First-principles data

InAlAsSb (space group Pmm2) (+2.4% [010] uniaxial strain, lateral dimensions fixed) was studied in PBEsol, where its lowest optical-branch frequency at the BZ center (negative for an imaginary mode) equals 35.24 1/cm.
Lu3CuO6 (space group P-1) (+3% uniaxial strain along [100]) was studied in MACE-MPA-0 (machine-learned potential), where its lowest optical-branch frequency at the BZ center (negative for an imaginary mode) equals 73.86 1/cm.
Within PBEsol, PtTe2 (space group P-3m1) (+1% [11-20] uniaxial strain, lateral dimensions fixed) is found to have a lowest optical-branch frequency at the BZ center (negative for an imaginary mode) of 102.1 1/cm.
ordered Mg0.5Zn0.5Se (space group R-3m) was studied in PET-MAD-S 1.6 (machine-learned potential), where its lowest optical-branch frequency at the BZ center (negative for an imaginary mode) equals 63.96 1/cm.
Ti3Zn2Ga (space group P4/mmm) was studied in SevenNet-0 (machine-learned potential), where its lowest optical-branch frequency at the BZ center (negative for an imaginary mode) equals 88.85 1/cm.
H2SeCl (space group P1) was studied in LDA (remark: doubtful), where its lowest optical-branch frequency at the BZ center (negative for an imaginary mode) equals 47.59 1/cm.
Within r2SCAN, Pb3Sn2Se4Te (space group R3m) (+6.75% shear, axes [0001] and [1-100]) is found to have a lowest optical-branch frequency at the BZ center (negative for an imaginary mode) of 25.87 1/cm.
MgMnCo2 (space group P4/mmm) (under biaxial strain of -1.5% in the (001) plane) was studied in HSE03 (remark: doubtful: it relaxed to a cell whose proportions differ from the given one's by over 8%), where its lowest optical-branch frequency at the BZ center (negative for an imaginary mode) equals 132.8 1/cm.
NaO3 (space group P21) was studied in MACE-MPA-0 (machine-learned potential), where its lowest optical-branch frequency at the BZ center (negative for an imaginary mode) equals 54.77 1/cm.
Be3HgTe4 (space group P-43m) was studied in PBEsol, where its lowest optical-branch frequency at the BZ center (negative for an imaginary mode) equals 50.52 1/cm.
AgTaCl6 (space group R-3) (under biaxial strain of -0.75% in the (0001) plane) was studied in r2SCAN, where its lowest optical-branch frequency at the BZ center (negative for an imaginary mode) equals 49.51 1/cm.
Within HSE06, antiperovskite Er3InN is found to have a lowest optical-branch frequency at the BZ center (negative for an imaginary mode) of 109.3 1/cm.
B3 BeSe (under biaxial strain of +1.2% in the (111) plane) was studied in PBEsol, where its lowest optical-branch frequency at the BZ center (negative for an imaginary mode) equals 495.5 1/cm.
GeMo3C3Sn (space group Amm2) was studied in r2SCAN, where its lowest optical-branch frequency at the BZ center (negative for an imaginary mode) equals 52.52 1/cm.
Within r2SCAN+rVV10, r-BN (space group R3m) (-1.5% uniaxial strain parallel to [11-20]) is found to have a lowest optical-branch frequency at the BZ center (negative for an imaginary mode) of 758.8 1/cm.
Al3NbO7 (space group Cmcm) was studied in B3LYP, where its lowest optical-branch frequency at the BZ center (negative for an imaginary mode) equals -184.5 1/cm.
Within r2SCAN+D3(BJ), chalcopyrite AgAlS2 (space group I-42d) (at 0.5 GPa) is found to have a lowest optical-branch frequency at the BZ center (negative for an imaginary mode) of 32.87 1/cm, an average high-frequency dielectric constant of 5.310, a mean long-wavelength refractive index of 2.304 and a Δn (ne − no) of -0.081. When AgAlS2 (chalcopyrite, I-42d) at ambient pressure is measured, the refractive index is 2.3.
Within r2SCAN, PbZn3SSe3 (space group Pmm2) is found to have a lowest optical-branch frequency at the BZ center (negative for an imaginary mode) of 22.88 1/cm, an average high-frequency dielectric constant of 6.968 and a mean long-wavelength refractive index of 2.640.
AgCuCdSiSe4 (space group I-4) (+2.4% uniaxial strain parallel to [110]) was studied in r2SCAN, where its lowest optical-branch frequency at the BZ center (negative for an imaginary mode) equals 33.58 1/cm.
L12 TiRh3 (+1.5% uniaxial strain parallel to [111]) was studied in BEEF-vdW, where its lowest optical-branch frequency at the BZ center (negative for an imaginary mode) equals 155.9 1/cm.
ordered Hf0.25Zr0.75Au2 (space group Immm) was studied in PBEsol, where its lowest optical-branch frequency at the BZ center (negative for an imaginary mode) equals 36.52 1/cm.
Cd2Au3Si (space group R-3m) (constrained to the Cd2Ni3Si lattice) was studied in SevenNet-0 (machine-learned potential), where its lowest optical-branch frequency at the BZ center (negative for an imaginary mode) equals -118.6 1/cm.
B4P3N (space group Imm2) (under biaxial strain of +3% in the (010) plane) was studied in LDA, where its lowest optical-branch frequency at the BZ center (negative for an imaginary mode) equals 84.76 1/cm.
Fr2AsIBr4 (space group I4mm) (constrained to the Fr2PIBr4 lattice) was studied in PBEsol, where its lowest optical-branch frequency at the BZ center (negative for an imaginary mode) equals 26.47 1/cm, its average high-frequency dielectric constant equals 3.896, its mean long-wavelength refractive index equals 1.974 and its Δn (ne − no) equals -0.139.
GeSi2 (space group Fddd) was studied in PBEsol, where its lowest optical-branch frequency at the BZ center (negative for an imaginary mode) equals -83.25 1/cm.
Within PBEsol, AlCoF6 (space group R-3) is found to have a lowest optical-branch frequency at the BZ center (negative for an imaginary mode) of 109.6 1/cm.
Within r2SCAN, CsCuSe (space group Cmcm) is found to have a lowest optical-branch frequency at the BZ center (negative for an imaginary mode) of 22.38 1/cm, an average high-frequency dielectric constant of 4.028 and a mean long-wavelength refractive index of 2.007.
Within PBEsol, Ru3Zn2Si (space group Cmmm) (constrained to the Ru3Al2Si lattice) is found to have a lowest optical-branch frequency at the BZ center (negative for an imaginary mode) of 64.00 1/cm.
Within r2SCAN, Fe2CuAl3 (space group P4/mmm) (+0.75% uniaxial strain parallel to [110]) (remark: doubtful: the cells may be in different spin or electronic states, so their differences needn't come from the stated change) is found to have a lowest optical-branch frequency at the BZ center (negative for an imaginary mode) of 119.2 1/cm.
KCdI2Br (space group P4/mmm) was studied in LDA, where its lowest optical-branch frequency at the BZ center (negative for an imaginary mode) equals -47.14 1/cm.
Within PBEsol, ordered Sn0.125Ge0.875 (space group P3m1) is found to have a lowest optical-branch frequency at the BZ center (negative for an imaginary mode) of 39.88 1/cm, a mean phonon thermal conductivity κph at a temperature of 300 K of 21.07 W/mK, a lattice contribution to the thermal conductivity normal to the c axis at room temperature of 23.51 W/mK, a phonon thermal conductivity along the c-axis at room temperature of 16.20 W/mK and a directionally averaged lattice thermal conductivity at room temperature without isotope scattering of 22.89 W/mK. Experimentally, Sn0.125Ge0.875 (alloy, Fd-3m) has a thermal conductivity of 5.2 W/(m K) (film, 700 nm, 295 K, Raman thermometry).
HfV3P2 (space group I4mm) (under biaxial strain of -1.5% in the (110) plane) was studied in r2SCAN, where its lowest optical-branch frequency at the BZ center (negative for an imaginary mode) equals 121.2 1/cm.